## HfZrCN (R3m, No. 160), at the lattice parameters of ZrTaCN
DFT (PBE) results
average distance from each atom to its closest neighbor: 2.262 Å
mean bond length between the Hf site and its 6 nearest neighbours: 2.259 Å

## SnZrBa2O6 (Fm-3m, No. 225), at a pressure of 6 GPa
HSE06@PBE results
calculated electronic band gap: 6.44 eV
experiment: BaZr0.5Sn0.5O3 (alloy, Pm-3m) at ambient pressure: band gap 4.2 eV (UV-vis diffuse reflectance at room temperature)

## CuInO (Cmme, No. 67), at a pressure of 15 GPa
DFT (PBEsol) results
mean atomic volume: 13.3 Å³ per atom

## cubic BiRb3 (Fm-3m, No. 225)
LAK results
calculated E_g (direct): 0.433 eV

## perovskite CdCsF3
DFT (PBE) results
calculated electronic band gap: 3.33 eV

## SnCs2PCl (P-6m2, No. 187)
PET-OMat-S (machine-learned potential) results
mean atomic volume: 43.1 Å³ per atom

## Y2GaBN4 (Cm, No. 8)
DFT-LDA results
remark: doubtful: it includes the strain energy of another functional's geometry
ΔE_f: -1.23 eV/atom

## NbV2TiSi8 (Pmm2, No. 25), (001) in-plane biaxial strain of +2%
r2SCAN meta-GGA results
cell parameter a: 3.532 Å
unit-cell edge length b: 3.627 Å
lattice parameter c: 13.13 Å
crystal density: 4.616 g/cm3
average distance from each atom to its closest neighbor: 2.508 Å
minimum distance from Si to its nearest neighbors: 2.402 Å

## MoZrC2 (R-3m, No. 166)
r2SCAN meta-GGA results
remark: doubtful: it includes the strain energy of another functional's geometry
ΔE_f: -0.55 eV/atom

## TiBiLa2O6 (P4/mmm, No. 123), at a pressure of 8 GPa
r2SCAN meta-GGA results
calculated electronic band gap: 0.00 eV

## hexagonal CdS, (0001) in-plane biaxial strain of +3%
CHGNet 0.3.0+D3(BJ) (machine-learned potential) results
min. optical phonon freq. at Γ (imag. as negative): 19.70 cm⁻¹

## PdCo3 (Imm2, No. 44), (010) in-plane biaxial strain of -2.4%
PET-OMat-S (machine-learned potential) results
E_strained − E_unstrained: 16.41 meV atom⁻¹
direction-averaged in-plane stress σ_ip (positive for tension): -9.083 GPa